When ordered CdGeSb1.5P0.5 (C2) is calculated with r2SCAN, the V/N is 29.0 Å3/atom.
When ZrAu4 (I4/m) (biaxial ε_∥ = +2%, (001) plane) is calculated with r2SCAN, the V/N is 18.2 Å3/atom.
We ran PET-MAD-S 1.6 (machine-learned potential) on Ta4Mo3 (I4/mmm) (-2% [100] uniaxial strain) and found that its V/N is 16.9 Å3/atom.
We ran PBEsol on La6YSe8 (Fm-3m) and found that its V/N is 28.6 Å3/atom.
Experimentally, C8H5NiS5 (P21) at ambient pressure has a volume of 14.36 Å³/atom (293 K, diffraction). When C8H5NiS5 (P2_1) (at 1.5 GPa) is calculated with r2SCAN+D3(BJ), the V/N is 12.6 Å3/atom.
We ran PET-OMat-S (machine-learned potential) on Os6BSi2 (P-62m) and found that its V/N is 13.0 Å3/atom.
We ran HSE06 on CuAuAl2Se4 (I-4) (at 4 GPa) and found that its V/N is 21.8 Å3/atom.
When SrGa2P2 (P6_3/mmc) is calculated with PBEsol+D3, the V/N is 21.8 Å3/atom.
When Ag3P (Pm-3m) is calculated with MACE-MPA-0 (machine-learned potential), the V/N is 27.9 Å3/atom.
We ran LDA on Nb4W2CoNi (R-3m) (biaxial ε_∥ = +1%, (0001) plane) and found that its V/N is 15.2 Å3/atom.
When InN (P63mc) is measured, the volume is 15.39 Å³/atom (diffraction). When InN (R3m) is calculated with MACE-MPA-0 (machine-learned potential), the V/N is 16.2 Å3/atom.
When HfPt6Al (Amm2) is calculated with HSE06, the V/N is 15.3 Å3/atom.